When orthorhombic ScAl₂BO₆ [Pnma] is calculated with r2SCAN, the volume per atom is 9.1 Å^3/atom.
We ran r2SCAN on orthorhombic Rb₂CuI₃ [Pnma] and found that its volume per atom is 40.2 Å^3/atom.
When rhombohedral YNi₃Ga₉ [R32] is calculated with r2SCAN+U, the volume per atom is 15.7 Å^3/atom.
When monoclinic Lu₆Y₆Ni₂CuGa₃Ge₆ [P2₁/m] is calculated with PBEsol, the volume per atom is 21.2 Å^3/atom.
We ran r2SCAN on rhombohedral ordered NaTa₀.₅Nb₀.₅O₃ [R3] and found that its volume per atom is 12.8 Å^3/atom.
When orthorhombic LiMg₂AlTe₄ [Pmn2₁] is calculated with r2SCAN+rVV10, the volume per atom is 31.6 Å^3/atom.
We ran r2SCAN on TmHfN2 [P63/mmc] and found that its volume per atom is 12.5 Å^3/atom.
We ran r2SCAN on MgScReN4 [Pnma] and found that its volume per atom is 12.7 Å^3/atom.
When tetragonal SrPdS₂ [I4₁/amd] is calculated with r2SCAN, the volume per atom is 21.3 Å^3/atom.
We ran r2SCAN on hexagonal Nb₆AsS₇ [P-6] and found that its volume per atom is 19.9 Å^3/atom.
When orthorhombic HfRh₄Zn₂ [Cmmm] is calculated with r2SCAN, the volume per atom is 14.4 Å^3/atom.
When orthorhombic Ta₂W₂Co₂PbSn [Pmma] is calculated with r2SCAN, the volume per atom is 18.7 Å^3/atom.
When orthorhombic Ca₂ZrO₄ [Pbca] is calculated with r2SCAN, the volume per atom is 13.9 Å^3/atom.
In the lab, Au (Fm-3m) shows a volume of 16.88 Å³/atom (293 K, diffraction). When 4H-Au is calculated with r2SCAN, the volume per atom is 17.6 Å^3/atom.
When orthorhombic AcSCl [Pnma] is calculated with r2SCAN+rVV10, the volume per atom is 26.9 Å^3/atom.
When tetragonal Ni₉Si₂As [P4/mmm] is calculated with r2SCAN, the volume per atom is 10.7 Å^3/atom.
When WO3 (P21/c) is measured, the volume is 13.24 Å³/atom (diffraction). We ran r2SCAN+U on WO3 [R3] and found that its volume per atom is 17.0 Å^3/atom.
When rhombohedral Ac₃BiSe₃ [R3c] is calculated with r2SCAN, the volume per atom is 31.9 Å^3/atom.
When orthorhombic TiFeGe [Pnma] (spin polarisation off) is calculated with r2SCAN, the volume per atom is 13.7 Å^3/atom.
We ran r2SCAN on InBrF2 [P42/mnm] and found that its volume per atom is 18.8 Å^3/atom.
When tetragonal V₅Ni₂Ru [P-4m2] is calculated with r2SCAN, the volume per atom is 12.5 Å^3/atom.
In experiments on Sb2O3 (Pccn), the volume is 16.56 Å³/atom (diffraction). We ran r2SCAN+rVV10 on valentinite (Sb₂O₃) and found that its volume per atom is 16.3 Å^3/atom.
We ran r2SCAN+rVV10 on monoclinic ordered CsTaTe₁.₅Se₁.₅ [C2] and found that its volume per atom is 33.2 Å^3/atom.
We ran r2SCAN on La4AcNi2Pd2In [Pmmm] and found that its volume per atom is 26.6 Å^3/atom.
We ran r2SCAN on ullmannite-type PdSbS and found that its volume per atom is 20.3 Å^3/atom.
We ran r2SCAN+rVV10 on Cs2Cu3Au3S4 [P-3m1] and found that its volume per atom is 27.0 Å^3/atom.
When FeB4O7 [Cmcm] is calculated with r2SCAN+U, the volume per atom is 7.7 Å^3/atom.
When LiSr8Cu3(AsO4)7(SO4) [P1] is calculated with r2SCAN+U, the volume per atom is 15.3 Å^3/atom.
We ran LDA on tetragonal ordered ScHf₂.₅Ti₀.₅N₄ [P4/mmm] and found that its volume per atom is 10.8 Å^3/atom.
We ran r2SCAN on triclinic Li₁₈Cd₁₁Sn₉AsHS₃₉ [P1] and found that its volume per atom is 23.0 Å^3/atom.
In the lab, Pr2CuO4 (I4/mmm) shows a volume of 13.69 Å³/atom (diffraction). When T′-Pr₂CuO₄ is calculated with r2SCAN, the volume per atom is 14.0 Å^3/atom.
When TaNb2Bi [I4/mmm] is calculated with r2SCAN, the volume per atom is 22.2 Å^3/atom.